Computed values

rutile-type FeF₂ | PBE+U | single-crystal elastic constant C33 148 GPa | single-crystal elastic constant C44 30.4 GPa | single-crystal elastic constant C66 70.6 GPa [measured: C33 = 173.2 GPa (298 K)]
B20 MnSi | revTPSS | a-axis lattice constant 4.475 Å [measured: a = 4.56 Å]
zincblende AlN | PBE0 | calculated direct band gap 6.31 eV [measured: AlN (F-43m): smallest direct gap = 5.93 eV (film, spectroscopic ellipsometry)]
Al₂₀Ti₂La in No. 227 | HSEsol | Debye temperature θD 594 K
Ir₂Gd in No. 227 | DFT-r2SCAN | net magnetic moment μ 2.35 μB/atom [measured: saturation moment per atom = 2.3 μB (MgCu2 type, 0 K)]
rocksalt PrAs | vdW-DF-cx | formation energy per atom -1.54 eV/atom [measured: formation enthalpy = -73.4 kcal/mol (NaCl structure)]
In₂Ba₂Se₅ in No. 61 | B3LYP | formation energy per atom -1.49 eV/atom
cubic RuSe₂ | SCAN | a-axis lattice constant 5.948 Å [measured: a = 5.93 Å (C2 (pyrite type), diffraction)]
α-GeTe | DFT (LDA) | calculated band gap 0.36 eV [measured: band gap = 0.6 eV (distorted rock salt)]
VAgCs₂S₄ in No. 70 | RPBE | calculated band gap 1.38 eV
InYBa₂Se₅ in No. 36, at the r2SCAN+rVV10 geometry | LC-ωPBE | calculated band gap 6.62 eV [measured: band gap = 2.31 eV (powder, diffuse reflectance)]
Sn₂P₂Se₆ in No. 14 | B3LYP (remark: it relaxed far from the starting structure) | calculated direct band gap 2.85 eV [measured: band gap = 1.73 eV (single crystal)]
Bi₄GeTe₇ in No. 164 | OFR2 | average volume per atom 32.9 Å³/atom
cubic FeGe | DFT-HSE06 | average volume per atom 14.0 Å³/atom [measured: volume = 12.89 Å³/atom (diffraction)]
hexagonal Na₃Sb | DFT-PBEsol | a-axis lattice constant 5.316 Å | c-axis lattice parameter 9.452 Å [measured: a = 5.36, c = 9.5 Å (α, hexagonal)]
Cu₂CeSi₂ in No. 139 | rev-vdW-DF2 | K0 117 GPa [measured: bulk modulus = 110 GPa]
spinel Cr₂CdSe₄ in No. 227 | DFT-PBE | sound velocity, longitudinal 4.25 km/s | transverse sound velocity vt 2.14 km/s | Debye temperature θD 250 K [measured: Debye temperature = 237 K (polycrystal, calorimetric, low-temperature heat capacity)]
Ba2EuSbO6 in Fm-3m | DFT-HSE06 | calculated direct band gap 3.73 eV
wurtzite MgTe in No. 186 | B3LYP | average volume per atom 34.8 Å³/atom [measured: volume = 33.00 Å³/atom (diffraction)]
Aurivillius-phase Nb₂Bi₂SrO₉ in No. 36 | rev-vdW-DF2 | formation energy per atom -2.46 eV/atom
stibnite Sb2S3 in Pnma | r²SCAN+D3 | static relative permittivity 68.1 [measured: static permittivity = 180 (along c)]
Cs2AgSbCl6 double perovskite in Fm-3m | rVV10 | average volume per atom 30.8 Å³/atom [measured: volume = 30.32 Å³/atom (213 K, diffraction)]
cubic InP in No. 216 | revPBE | formation energy per atom -0.24 eV/atom [measured: formation enthalpy = -75 kJ/mol, or -0.39 eV/atom (298 K, thermochemical tables)]
α-Gd | revPBE | polycrystalline shear modulus G 22.6 GPa | E (polycrystalline average) 54.9 GPa | polycrystalline Poisson's ratio ν 0.212 | single-crystal elastic constant C11 63.7 GPa | single-crystal elastic constant C12 20.1 GPa | single-crystal elastic constant C13 12.9 GPa [measured: shear modulus = 22.2 GPa (hcp), Young's modulus = 56 GPa, Poisson's ratio = 0.259 (α (hcp)), C11 = 66.67 GPa (hexagonal, single crystal, 298 K), C12 = 25.59 GPa (single crystal, 300 K), C13 = 21.32 GPa (hexagonal, single crystal, 298 K)]
rocksalt EuO | DFT-HSE06 | polycrystalline shear modulus G 61.8 GPa | E (polycrystalline average) 152 GPa | polycrystalline Poisson's ratio ν 0.227 | single-crystal elastic constant C11 186 GPa | single-crystal elastic constant C12 45.7 GPa | single-crystal elastic constant C13 45.7 GPa [measured: C11 = 190 GPa (ultrasonic velocity), C12 = 42.5 GPa (78 K)]
half-Heusler ZrCoSb in F-43m | vdW-DF2 | K0 110 GPa [measured: bulk modulus = 135 GPa]
zinc-blende BP in F-43m, on the r2SCAN structure | B3LYP | calculated band gap 2.65 eV [measured: band gap = 2.0 eV (298 K)]
BiBa₆B₃S₁₂ in No. 14 | r²SCANh | calculated direct band gap 3.54 eV
Eu3Fe5O12 in Ia-3d | r²SCANh | a-axis lattice constant 12.462 Å [measured: a = 12.52 Å (garnet, 298 K)]
NbTbBa₂O₆ in No. 87 | PBE+D3 | formation energy per atom -3.17 eV/atom
chalcopyrite AlAgSe₂ in No. 122 | SCAN | a-axis lattice constant 5.976 Å | c-axis lattice parameter 10.929 Å [measured: a = 5.96, c = 10.74 Å (chalcopyrite)]
Mg2Si in Fm-3m | HSEsol | calculated direct band gap 2.56 eV [measured: smallest direct gap = 2.17 eV (roughly, at 77 K, by reflectivity)]